Calculated properties

With r2SCAN+D3(BJ), we obtain for BiIn [No. 129] an average volume per atom of 30.6 Å³ per atom. In experiments on BiIn (P4/nmm), the volume is 29.88 Å³/atom (diffraction).